V$_8$Ir(110) surface (I4/mmm), film thickness 18.8 Å; DFT (PBEsol); density of states within about 0.2 eV of the Fermi energy: 1.097 states/eV per atom
BaZnOS (P3m1), N$_{\mathrm{O}}$ center, 1 out of 9; DFT (PBEsol); energy of substitution: 5.24 eV
MgSc$_5$Pt$_4$(110) surface (P4/mmm), film thickness 9.4 Å; PET-MAD-S 1.6 (machine-learned potential); surface energy per unit area: 1.16 J m-2
β-Ca$_3$N$_2$(10$\bar{1}$0) surface, film thickness 5.3 Å; DFT (r2SCAN); ionization potential (IP): 2.42 eV
LaGa$_3$Al(100) surface (I4mm), film thickness 9.0 Å; DFT (LDA); density of states within about 0.2 eV of the Fermi energy: 0.314 states/eV per atom
Si$_2$CN$_4$ (Pc), Ni$_{\mathrm{Si}}$ center, 1 out of 8; DFT (r2SCAN); calculated largest energy gap near the Fermi level: 3.212 eV; calculated energy gap between occupied and unoccupied states: 0.064 eV
Sr$_3$Bi$_2$Se$_6$ (R$\bar{3}$m), neutral V$_{\mathrm{Se}}$ center (next to 3 Bi and 3 Sr), 33-atom simulation cell, with respect to the elemental phases; r2SCAN+D3(BJ); E$_f$: 3.13 eV
AgCuS (Cmcm); r2SCAN+rVV10; calculated largest energy gap near the Fermi level: 0.477 eV; calculated energy gap between occupied and unoccupied states: 0.477 eV [lab value: AgCuS (room-temperature orthorhombic (beta), Cmc21): band gap 0.9 eV (optical diffuse reflectance)]
Sc$_3$CP(110) surface (Cmcm), film thickness 10.0 Å; AM05 (remark: doubtful: it includes the strain energy of another functional's geometry); surface energy per unit area: 1.92 J m-2
Ta$_3$Pd(100) surface (Cmmm), film thickness 8.6 Å; EAM (force field); surface energy per unit area: 2.17 J m-2
CsCrSe$_2$ (R$\bar{3}$m); EV93; magnetic moment: 0.75 μB/atom
ordered Mg$_{0.5}$Cd$_{0.25}$Zn$_{0.25}$Te (Amm2); hybrid DFT (HSE06); lattice constant a: 4.524 Å; unit-cell edge length b: 9.071 Å; lattice parameter c: 12.84 Å
Ge$_7$SbSSe$_6$Te (P1), pair arrangement: intermediate; r2SCAN+rVV10; calculated largest energy gap near the Fermi level: 0.465 eV; calculated energy gap between occupied and unoccupied states: 0.121 eV
ordered Cd$_{0.2}$Zn$_{0.8}$Te (Cm); DFT (PBEsol); electron band mass: 0.08 m_e
Ta$_4$CrMn (P4/mmm); PET-OMat-S (machine-learned potential); volume per atom: 15.9 Å³ per atom
Ag2 Be1 S4 Sn1 (1 0 0) surface (I-42m, no. 121), 13.1 Å film; DFT (PBEsol); ionization potential (IP): 5.26 eV